PBEsol gives Li substituting for Ga in V6IrGa (Pm-3) (1 in 4) a density of states within about 0.4 eV of the Fermi level of 0.954 states/eV per atom.

PBEsol predicts that Ta_Sc in cubic scandium(III) nitride (1 in 16) has a density of states within about 0.4 eV of the Fermi level of 0.115 states/eV per atom.

HSE06 predicts that In2BSb3(100) surface (No. 119) (8.5 Å film) (remark: doubtful) has a computed band gap of 0.21 eV.

PBEsol predicts that Sb2Ge2O7 (No. 12) has a mean electron mass of 0.43 m_e.

r2SCAN+D3(BJ) predicts that a sheet of W2S3Se (Pc) (1 layer) (remark: doubtful) has an ionization energy of 5.55 eV.

DD-r2SCANH predicts that neutral V_S in HgZn2SSe2 (No. 8) (36-atom cell) has a computed widest gap near the Fermi level of 2.037 eV and a computed gap between filled and empty levels of 2.037 eV.

HSE06 gives ordered Zr2.5Ti0.5Pt2Ni (No. 6) (remark: doubtful: it includes the strain energy of another functional's geometry) an energy of mixing from Ti3Pt2Ni and Zr3Pt2Ni in the P21/m structure of 8.808 meV/atom.

r2SCAN gives ordered K0.5Rb1.5Al2As2O (No. 1) an energy of formation of -1.33 eV/atom.

r2SCAN predicts that Co5Ni(10-10) surface (No. 189) (11.1 Å film) has a surface energy of 2.53 J/m2.

PBEsol gives LaIr2Ga2(100) surface (No. 129) (4.3 Å film) a work function of 3.70 eV.

LDA predicts that Pb_Y (site 2 of 2) in yttrium indate (No. 185) (1 in 6) has a computed widest gap near the Fermi level of 1.183 eV and a computed gap between filled and empty levels of 0.000 eV. When undoped YInO3 (P63cm) is measured, the band gap is 3.8 eV (powder, diffuse reflectance edge).

HSEsol predicts that a thin (10-10)-oriented layer of Sr2CaAg6 (about 7 Å thick ({11-20} on the underlying hexagonal axes), with Au for the outermost Ag) has a computed band gap of 0.00 eV.

r2SCAN gives HgInPSe (No. 160) (remark: doubtful: the gap is so narrow that the bands may be inverted) a hole mass (harmonic mean over directions) of 0.082 m_e.

PBEsol predicts that Pt7Sn (Fm-3m) has a density of states within about 0.4 eV of the Fermi level of 0.972 states/eV per atom.

BEEF-vdW gives a neutral Se interstitial in Hg6ZnSe3Te4 (Cm) (42-atom cell, from the pure elements) (remark: doubtful: it includes the strain energy of another functional's geometry) a defect formation energy of 1.32 eV.

HISS gives PdNiAuIn2(11-20) surface (No. 156) (8.7 Å film) a computed band gap of 0.00 eV.

PBEsol+D3 predicts that ordered In2S1.5Se1.5 (No. 6) has a hole mass (harmonic mean over directions) of 0.613 m_e.

HSE06 gives Al_V in tetragonal zircon bismuth vanadium tetraoxide (No. 141) (1 in 6) (remark: doubtful: it includes the strain energy of another functional's geometry) a substitution energy of 4.63 eV.

LDA predicts that a thin (0001)-oriented layer of Pt3Zn2 (about 11 Å thick ({111} on the underlying cubic axes), with Ir for the outermost Pt) has a computed band gap of 0.00 eV.

HSE06 predicts that Li2MgZrSe3S (No. 6) (remark: doubtful: it includes the strain energy of another functional's geometry) has an energy of mixing from Li2MgZrSe4 and Li2MgZrS4 in the P2/m structure of 10.94 meV/atom.

r2SCAN predicts that Cu_Pb in PbCd3SSe3 (No. 25) (1 in 4) has a substitution energy of 0.61 eV.

r2SCAN gives SrV2O6 (C2/c) a mean electron mass of 2.51 m_e.

HSE06 predicts that a neutral Pt-on-Rh antisite in Rh2Pt3 (I4/mmm) (45-atom cell, Rh-rich) (remark: doubtful: it includes the strain energy of another functional's geometry) has a defect formation energy of 0.00 eV.

HSE06 gives IrPtCo6Si4 (No. 6) (remark: doubtful: it includes the strain energy of another functional's geometry) an energy of formation of -0.38 eV/atom.